HISS+SOC run on Ba2HgO2Br2 (C2/m), (010) surface, 8.5 Å film finished: ionization potential = 6.50 eV
DFT (PBEsol) run on Bi3Sb5P6Se2 (Cm) finished: volume = 24.2 Å³/atom
hybrid DFT (HSE06) run on YAuSi (P31m), neutral vacancy on the yttrium sublattice (V_Y), pure-element reservoirs, 27-atom supercell (remark: doubtful: it includes the strain energy of another functional's geometry) finished: formation energy = 4.28 eV
hybrid DFT (HSE06) run on LaY5Bi6(010) (C2/m), slab thickness = 20.0 Å finished: density of states within about 0.2 eV of the Fermi level = 0.158 states/eV per atom
BEEF-vdW run on PdNi2Sn4(110) (C2/m), slab thickness = 7.8 Å finished: density of states within about 0.2 eV of the Fermi level = 0.618 states/eV per atom
DFT (r2SCAN) run on Ta2Mo2CN(11-20) (P-3m1), slab thickness = 9.3 Å finished: surface energy = 2.82 J/m2
DFT (PBEsol) run on Hf5AlPb2 (I4/mcm) finished: volume = 21.0 Å³/atom
r²SCAN+rVV10 run on MgIrGe (P4/nmm) finished: density of states within about 0.2 eV of the Fermi level = 0.393 states/eV per atom
hybrid DFT (HSE06) run on LuVO4 (C2/c), Ru substituting for Lu, 1 in 4 finished: calculated widest gap near the Fermi level = 2.197 eV, calculated gap between filled and empty levels = 2.197 eV, net spin moment of the cell = 1 μB, largest spin moment on one atom = 0.697 μB [experimental value: LuVO4 (I41/amd): optical gap 3.76 eV (at an unstated temperature, by optical absorption, on a single crystal)]
MACE-MPA-0 (machine-learned potential) run on TaV3Te8 (R-3m), freestanding sheet, 1-layer slab (remark: doubtful: it includes the strain energy of another functional's geometry) finished: formation energy = -0.34 eV/atom
DFT (r2SCAN) run on ordered W0.5Mo0.5STe, neutral vacancy on the tungsten sublattice (V_W) in a sheet, 36-atom simulation cell (remark: doubtful) finished: calculated widest gap near the Fermi level = 0.311 eV
hybrid DFT (HSE06) run on YSi2 (P6/mmm), magnesium replacing silicon (Mg_Si), substituted fraction x = 1/16 finished: density of states within about 0.4 eV of the Fermi level = 0.409 states/eV per atom
DFT (r2SCAN) run on RuCo2Ni3Al6 (Pmm2) finished: volume = 11.9 Å³/atom
hybrid DFT (HSE06) run on ordered Mg0.75Zn0.25Ga (Immm) (remark: doubtful: it includes the strain energy of another functional's geometry) finished: formation energy = -0.05 eV/atom
r²SCAN+SOC run on Si6GeSn5 (Cm), neutral germanium antisite on the tin site (Ge_Sn) (site 3 of 5), pure-element reservoirs, 36-atom supercell (remark: doubtful: it includes the strain energy of another functional's geometry) finished: formation energy = -0.20 eV
revTPSS run on ordered Hg0.5Mg0.5Te (R3m) finished: calculated smallest direct gap = 0.422 eV
hybrid DFT (HSE06) run on ordered Ga0.8Al0.2As (I-4m2), tellurium replacing arsenic (Te_As) (site 1 of 3), substituted fraction x = 1/15 (remark: doubtful: it includes the strain energy of another functional's geometry) finished: substitution energy = 1.53 eV
hybrid DFT (HSE06) run on YSeF (P63/mmc), tellurium replacing selenium (Te_Se), substituted fraction x = 1/18 finished: calculated widest gap near the Fermi level = 2.649 eV, calculated gap between filled and empty levels = 2.649 eV
DFT (r2SCAN) run on L10 NiPt (P4/mmm) finished: density of states within about 0.4 eV of the Fermi level = 1.037 states/eV per atom, spin polarisation near the Fermi level = -59.35 %, largest spin moment on one atom = 0.952 μB [experimental value: Ni0.5Pt0.5 (alloy, Fm-3m): ordered moment 0.28 μB (for Ni, magnetic diffuse neutron scattering)]
DFT (LDA) run on YNi4Zn8 (C2/m), Pd substituting for Ni, 1 in 8 finished: density of states within about 0.4 eV of the Fermi level = 0.511 states/eV per atom
mBEEF run on HfSnO4 (I41/amd) finished: electron effective mass = 0.39 m_e
hybrid DFT (HSE06) run on RaMg2S3 (Immm), (010) surface, 7.8 Å film finished: mean distance to the nearest neighbour = 2.597 Å, distance between the film's outermost nuclei = 5.470 Å, shortest distance between two atoms = 2.411 Å
r²SCAN+rVV10 run on Sr3Cu2Ga7 (C2/m), (100) surface, 13.7 Å film (remark: doubtful) finished: density of states within about 0.2 eV of the Fermi level = 0.365 states/eV per atom
TM run on NbIr8(100) (I4/mmm), slab thickness = 8.2 Å finished: density of states within about 0.2 eV of the Fermi level = 1.159 states/eV per atom